We ran r2SCAN on Ag2MgGeS4 [I-4] and found that its dominant Raman mode frequency is 358 cm-1, its area percentage of the strongest Raman peak is 41, its scattering efficiency per unit path length and solid angle of the strongest Raman peak is 2700 ×10⁻⁹ per cm per sr, its total Raman efficiency S_tot is 6700 ×10⁻⁹ per cm per sr and its average high-frequency dielectric constant ε∞ is 5.71.
We ran r2SCAN on orthorhombic Ga2SrB2O7 [No. 63] and found that its dominant Raman mode frequency is 466 cm-1, its area percentage of the strongest Raman peak is 44, its scattering efficiency per unit path length and solid angle of the strongest Raman peak is 76 ×10⁻⁹ per cm per sr, its total Raman efficiency S_tot is 170 ×10⁻⁹ per cm per sr and its average high-frequency dielectric constant ε∞ is 3.00.
When rhombohedral RbBrO3 [No. 160] is calculated with r2SCAN, the dominant Raman mode frequency is 801 cm-1, the area percentage of the strongest Raman peak is 49, the scattering efficiency per unit path length and solid angle of the strongest Raman peak is 340 ×10⁻⁹ per cm per sr, the total Raman efficiency S_tot is 710 ×10⁻⁹ per cm per sr and the average high-frequency dielectric constant ε∞ is 2.73.
We ran r2SCAN on orthorhombic CaB2C6 [No. 42] and found that its dominant Raman mode frequency is 1400 cm-1, its area percentage of the strongest Raman peak is 34, its scattering efficiency per unit path length and solid angle of the strongest Raman peak is 30000 ×10⁻⁹ per cm per sr, its total Raman efficiency S_tot is 87000 ×10⁻⁹ per cm per sr and its average high-frequency dielectric constant ε∞ is 10.13.
When monoclinic TeS2 [No. 5] is calculated with r²SCAN+rVV10 and r²SCAN, the dominant Raman mode frequency is 164 cm-1, the area percentage of the strongest Raman peak is 42, the scattering efficiency per unit path length and solid angle of the strongest Raman peak is 21000 ×10⁻⁹ per cm per sr, the total Raman efficiency S_tot is 51000 ×10⁻⁹ per cm per sr and the average high-frequency dielectric constant ε∞ is 8.96.
When tetragonal TiZrPb2O6 [No. 99] is calculated with r2SCAN, the dominant Raman mode frequency is 51 cm-1, the area percentage of the strongest Raman peak is 28, the scattering efficiency per unit path length and solid angle of the strongest Raman peak is 900 ×10⁻⁹ per cm per sr, the total Raman efficiency S_tot is 3200 ×10⁻⁹ per cm per sr and the average high-frequency dielectric constant ε∞ is 5.78. As measured, PbZr0.5Ti0.5O3 (perovskite, P4mm) has an electronic permittivity of 5.64 (film, spectroscopic ellipsometry).
We ran r2SCAN on SrAl4S7 [Pmn21] and found that its dominant Raman mode frequency is 261 cm-1, its area percentage of the strongest Raman peak is 40, its scattering efficiency per unit path length and solid angle of the strongest Raman peak is 410 ×10⁻⁹ per cm per sr, its total Raman efficiency S_tot is 1000 ×10⁻⁹ per cm per sr and its average high-frequency dielectric constant ε∞ is 4.36.
When MgNb2O6 [Pbcn] is calculated with r2SCAN, the dominant Raman mode frequency is 904 cm-1, the area percentage of the strongest Raman peak is 24, the scattering efficiency per unit path length and solid angle of the strongest Raman peak is 370 ×10⁻⁹ per cm per sr, the total Raman efficiency S_tot is 1600 ×10⁻⁹ per cm per sr and the average high-frequency dielectric constant ε∞ is 4.56.
We ran r2SCAN on SrZr4(AsO4)6 [R-3] and found that its dominant Raman mode frequency is 847 cm-1, its area percentage of the strongest Raman peak is 18, its scattering efficiency per unit path length and solid angle of the strongest Raman peak is 100 ×10⁻⁹ per cm per sr, its total Raman efficiency S_tot is 580 ×10⁻⁹ per cm per sr and its average high-frequency dielectric constant ε∞ is 3.05.
When Heusler Pd2MnSb [Fm-3m] is calculated with r2SCAN, the dominant Raman mode frequency is 89 cm-1.
When monoclinic Al2InAs3 [No. 9] is calculated with r²SCAN+rVV10 and r²SCAN, the dominant Raman mode frequency is 182 cm-1, the area percentage of the strongest Raman peak is 26, the scattering efficiency per unit path length and solid angle of the strongest Raman peak is 710 ×10⁻⁹ per cm per sr, the total Raman efficiency S_tot is 2800 ×10⁻⁹ per cm per sr and the average high-frequency dielectric constant ε∞ is 9.20.
When Be2SnSiP4 [I-4] is calculated with r2SCAN, the dominant Raman mode frequency is 331 cm-1, the area percentage of the strongest Raman peak is 45, the scattering efficiency per unit path length and solid angle of the strongest Raman peak is 6300 ×10⁻⁹ per cm per sr, the total Raman efficiency S_tot is 14000 ×10⁻⁹ per cm per sr and the average high-frequency dielectric constant ε∞ is 9.33.